Calculated properties

| compound | symmetry | case | functional | remark | highest zone-center phonon frequency [cm⁻¹] | observed |
|---|---|---|---|---|---|---|
| Heusler Ni2MnGe | Fm-3m, No. 225 | - | DFT (PBE) | without LO-TO splitting | 235 | - |
| Zn3SSeTe | P3m1 | - | DFT (PBE) | without LO-TO splitting | 293 | - |
| 1T-VS2 | P-3m1, No. 164 | lattice fixed to that of TiS2 | r2SCAN+rVV10 | without LO-TO splitting | 342 | unstrained VS2 (P-3m1): highest zone-centre phonon = 390 cm⁻¹ (powder, 5 K, far-infrared absorption in a CsI pellet) |
| AlBN2 | R3m | - | DFT (PBEsol) | without LO-TO splitting | 1022 | - |
| TiC | Fm-3m, No. 225 | lattice fixed to that of HfC | MACE-MPA-0 (machine-learned potential) | without LO-TO splitting | 157 | - |
| hexagonal close-packed Mg | - | +0.75% [11-20] uniaxial strain | DFT (PBEsol) | without LO-TO splitting | 256 | unstrained Mg (hcp, P63/mmc): highest zone-centre phonon = 7.23 THz (290 K, Γ3+ mode, from force-constant fit to measured phonon data) |
| pyrochlore Yb2Ti2O7 | - | ε_biax = +3% in the (001) plane | DFT (PBEsol) | without LO-TO splitting | 772 | - |
| RuBiFe2O6 | R3, No. 146 | - | PET-OMat-S (machine-learned potential) | without LO-TO splitting | 547 | - |
| InLiO | P4/mmm, No. 123 | ε_biax = +1% in the (001) plane | DFT-LDA | without LO-TO splitting | 383 | - |
| chalcopyrite CuInSe2 | - | ε_biax = +1.5% in the (001) plane, all other strains zero | DFT (PBEsol) | without LO-TO splitting | 199 | unstrained CuInSe2 (I-42d): highest zone-centre phonon = 212 cm⁻¹ (unpolarised far-infrared reflectivity) |
| CdBeSSe | P3m1 | - | DFT (PBE) | without LO-TO splitting | 505 | - |
| marcasite-type RuAs2 | Pnnm | - | DFT (PBE) | without LO-TO splitting | 292 | - |
| Fe2CoPdNi4 | Pmmm | - | EAM (force field) | without LO-TO splitting | 295 | - |
| Sn2Zn2S3Se | P3m1 | - | SevenNet-l3i5 (machine-learned potential) | without LO-TO splitting | 274 | - |
| ordered In0.5Ga0.5Sb | P3m1, No. 156 | strained +1.5% in shear between [11-20] and [1-100] | DFT-LDA | without LO-TO splitting | 215 | - |
| alpha-Si3N4 | - | ε_biax = -1.2% in the (0001) plane | DFT (PBEsol) | without LO-TO splitting | 1031 | unstrained Si3N4 (P31c): highest zone-centre phonon = 1034 cm⁻¹ (powder, Raman spectroscopy at room temperature) |
| NbMoPt4Si6 | Pm | - | MACE-MPA-0 (machine-learned potential) | without LO-TO splitting | 348 | - |
| ordered SrHf0.5Ti0.5O3 | P4/m, No. 83 | - | DFT (PBE) | without LO-TO splitting | 771 | - |
| MgAgZn2 | Fm-3m, No. 225 | - | PET-OMat-S (machine-learned potential) | without LO-TO splitting | 226 | - |
| hcp Au | P6_3/mmc, No. 194 | - | DFT (PBE) | without LO-TO splitting | 134 | - |
| ordered Mg0.5Zn0.5O | P4/mmm, No. 123 | ε_biax = -3% in the (001) plane | rigid-ion Morse (force field) | without LO-TO splitting | 662 | - |
| BiCu2Sn | Pmmn, No. 59 | - | PET-OMat-S (machine-learned potential) | without LO-TO splitting | 203 | - |
| ordered AuIn0.5Al1.5 | Fmm2, No. 42 | - | MACE-MPA-0 (machine-learned potential) | without LO-TO splitting | 256 | - |
| wurtzite InN | P6_3mc, No. 186 | ε_biax = +1.5% in the (0001) plane | DFT (PBEsol) | without LO-TO splitting | 547 | InN (F-43m): highest zone-centre phonon = 457 cm⁻¹ (film, Raman scattering) |
| Ta2O5 | Pmmn, No. 59 | ε_biax = +1.5% in the (001) plane | DFT (PBEsol) | without LO-TO splitting | 932 | - |
| ordered SnS0.125Te0.875 | Pmmm, No. 47 | - | PET-OMAD-S (machine-learned potential) | without LO-TO splitting | 136 | - |
| InGaAlN3 | Imm2, No. 44 | - | MACE-MPA-0 (machine-learned potential) | without LO-TO splitting | 697 | - |
| graphite (C) | P63/mmc | +1% biaxial strain in the (0001) plane | GFN1-xTB (tight binding) | without LO-TO splitting | 1365 | unstrained C (graphite, P63/mmc): highest zone-centre phonon = 1588 cm⁻¹ (E1u infrared-active mode, infrared spectroscopy) |
| ScInAlN3 | I4mm, No. 107 | - | PET-MAD-S 1.6+D3(BJ) (machine-learned potential) | without LO-TO splitting | 740 | - |
| LiYNCl | R3m, No. 160 | - | PBE+D3(BJ) | without LO-TO splitting | 459 | - |
| Sc2CO | R3m, No. 160 | - | SevenNet-l3i5 (machine-learned potential) | without LO-TO splitting | 690 | - |
| cubic GaP | - | strained +4.5% in shear between [110] and [001] | DFT (PBEsol) | without LO-TO splitting | 364 | unstrained GaP (zincblende, F-43m): highest zone-centre phonon = 365 cm⁻¹ (quoted experimental phonon frequency) |